Calculated properties

1. AuBa2In5 (Cmcm): r2SCAN ΔE_f -0.58 eV/atom
2. 15R-SZn: r2SCAN ΔE_f -0.98 eV/atom [measured: SZn (F-43m): formation enthalpy = -206 kJ/mol, or -1.07 eV/atom (298 K, thermochemical tables)]
3. Cd2MgSe4Zn (I-42m): r²SCAN+rVV10 ΔE_f -0.92 eV/atom
4. Ga2La2Se (R-3m): r²SCAN+D4 ΔE_f -1.44 eV/atom
5. BiInTe (P21/m): HSE06 ΔE_f -0.30 eV/atom
6. BBeMoTa (Amm2): r2SCAN ΔE_f -0.59 eV/atom
7. Bi2MgMnO6 (P21/c): r2SCAN ΔE_f -1.85 eV/atom
8. F6MgSn (R-3), spin-paired calculation: r2SCAN ΔE_f -3.18 eV/atom
9. AuO3Y (Pbcm): r2SCAN ΔE_f -2.08 eV/atom
10. 2H-BaNiO3 (P63/mmc): r²SCAN+U+rVV10 ΔE_f -1.89 eV/atom
11. Ca2HgTl (Fm-3m): r2SCAN ΔE_f -0.57 eV/atom
12. GeIr (Pnma): r²SCAN+rVV10 ΔE_f -0.33 eV/atom [measured: formation enthalpy = -66.2 kJ/mol (by direct synthesis calorimetry)]